Calculated properties

r2SCAN predicts that PbTlI2Br (space group Pmmm, #47) (under an applied pressure of 1 GPa) has a lattice parameter a of 4.281 Å, a unit-cell edge length b of 5.677 Å, a unit cell dimension c of 8.412 Å, a mass density of 6.054 g/cc, a mean nearest-neighbour distance of 3.218 Å and a min. Br–1NN distance of 2.838 Å.
r2SCAN gives In3Se3S (space group R-3m, #166) a lattice parameter a of 8.065 Å, a unit cell dimension c of 19.95 Å, a mass density of 5.439 g/cc and a mean nearest-neighbour distance of 2.658 Å.
r2SCAN gives kesterite ZnCu2GeTe4 (under an applied pressure of 1.5 GPa) a lattice parameter a of 5.972 Å, a unit cell dimension c of 11.88 Å, a mass density of 6.076 g/cc, a mean nearest-neighbour distance of 2.557 Å, a min. Cu–1NN distance of 2.532 Å and a longest Cu–neighbour distance in the first coordination sphere of 2.556 Å. Experimentally, ZnCu2GeTe4 (stannite, I-42m) at ambient pressure has a density of 6.067 g/cm³ (300 K, X-ray).
r2SCAN gives TlBiCa2S5 (space group Cmc2_1, #36) (under an applied pressure of 6 GPa) a lattice parameter a of 3.886 Å, a unit-cell edge length b of 16.85 Å, a unit cell dimension c of 11.94 Å, a mass density of 5.553 g/cc, a mean nearest-neighbour distance of 2.630 Å and an average of the 5 shortest interatomic distances from the Tl site of 2.619 Å.
r2SCAN gives HfZrPt2Pd4 (space group P4/mmm) (+1.6% biaxial strain in the (110) plane) a lattice parameter a of 5.625 Å, a unit cell dimension c of 4.102 Å, a mass density of 13.90 g/cc, a mean nearest-neighbour distance of 2.807 Å, a min. Pt–1NN distance of 2.812 Å and a longest Pt–neighbour distance in the first coordination sphere of 2.879 Å.
r2SCAN predicts that yttrium platinum borocarbide (YPt2B2C) (space group I4/mmm, #139) (uniaxially strained by -2% along [001]) has a lattice parameter a of 3.799 Å, a unit cell dimension c of 10.59 Å, a mass density of 11.14 g/cc, a mean nearest-neighbour distance of 1.924 Å, a min. C–1NN distance of 1.460 Å and a longest C–neighbour distance in the first coordination sphere of 1.460 Å. In the lab, unstrained YPt2B2C (I4/mmm) shows a = 3.79, c = 10.71 Å.
HSE06 predicts that iron disilicide (FeSi2) (space group Cmce, #64) has a lattice parameter a of 9.778 Å, a unit-cell edge length b of 7.651 Å, a unit cell dimension c of 7.728 Å, a mass density of 5.148 g/cc, a mean nearest-neighbour distance of 2.295 Å and a min. Si–1NN distance of 2.293 Å. When it is measured, a = 9.877, b = 7.814, c = 7.83 Å (beta, orthorhombic, Cmce setting, powder XRD, on the paper's own axes) and the density is 4.93 g/cm³ (β, orthorhombic, X-ray).
HSE06 gives MnH12TeO9 (space group R3) (at 3 GPa) a lattice parameter a of 8.976 Å, a mass density of 2.816 g/cc and a mean nearest-neighbour distance of 1.156 Å.